DFT results

Formula; Symmetry; System; Theory; Formation energy per atom [eV/atom]; experiment
CuFe2O4 (copper(II) ferrite); P4122, No. 91; -; r²SCAN; -1.4; CuFe2O4 (phase not stated): formation enthalpy -230.69 kcal/mol (single crystal, 298 K)
TaHfTe; P4/nmm, No. 129; -; r2SCAN+rVV10; -0.5; -
FeTlSe2; F222, No. 22; -; r²SCAN; -0.5; -
P2H9Cl7; P1, No. 1; -; r2SCAN+D4; -0.5; -
InGeAsSe; P-3m1, No. 164; -; r2SCAN+rVV10; -0.3; -
Li5Te2I; R3m, No. 160; -; HSEsol; -1.2; -
K2PbNi2C4N4; Fmm2, No. 42; -; r²SCAN; -0.1; -
NaLi5O3; Amm2; -; r²SCAN; -1.8; -
Mn2LiSb2; P-4m2, No. 115; -; r²SCAN; -0.2; -
Th3In2I12Cl2; C2, No. 5; without spin polarization; r2SCAN+rVV10; -1.3; -
half-Heusler RuNbSb; -; -; r2SCAN+rVV10; -0.5; -
proustite silver orthothioarsenite; -; -; r²SCAN; -0.2; formation enthalpy -121.4 kJ/mol (powder, 298 K, EMF with solid electrolyte)
CoGeB2O6; R-3, No. 148; -; r2SCAN+U; -2.2; -
AgK3O; Pm-3m, No. 221; -; r2SCAN+rVV10; -0.6; -
PuTh2O6; P-3m1, No. 164; -; r²SCAN; -4.0; -
BeCoSi; Fdd2, No. 43; -; r²SCAN; -0.3; -
RaCO3 (radium carbonate); P63mc, No. 186; -; HSE; -2.3; -
MgDyLaBaS5; Cmc21, No. 36; -; GGA-PBE; -2.0; -
Th3ZnP2N8; P-3, No. 147; -; r²SCAN; -1.3; -
NaReO4 (sodium rhenate(VII)); P-43m, No. 215; -; r²SCAN; -1.9; NaReO4 (I41/a): formation enthalpy -249.4 kcal/mol (298 K)
V2Ni5O8F4; C2/m, No. 12; -; r2SCAN+rVV10; -2.1; -
GdCoC4; Cmmm; -; r²SCAN; 0.1; -
Cs3SbF6; I4, No. 79; -; r2SCAN+rVV10; -2.8; -
CoO (cobalt monoxide); P42/mmc, No. 131; -; r2SCAN+U; -1.2; CoO (cubic, Fm-3m): formation enthalpy -239.3 kJ/mol (298 K)
V2RbOSe2; P4/mmm, No. 123; -; r2SCAN+rVV10; -1.7; -
Sr2Sb2O2S3; C2/m, No. 12; -; r²SCAN; -1.7; -
TlBa2O3Br; P4/nmm; -; r²SCAN; -2.1; -
Li5Ca3C7N5; Cm, No. 8; -; r²SCAN; -0.6; -
Pd2Rh2Ti; Cmmm, No. 65; -; r²SCAN; -0.6; -
Ni3La4O12; R-3, No. 148; -; r2SCAN+U; -2.4; -
AlPtCa; Pnma, No. 62; -; GGA-PBE; -1.0; -
InGePN4; I-4, No. 82; -; r²SCAN; -0.2; -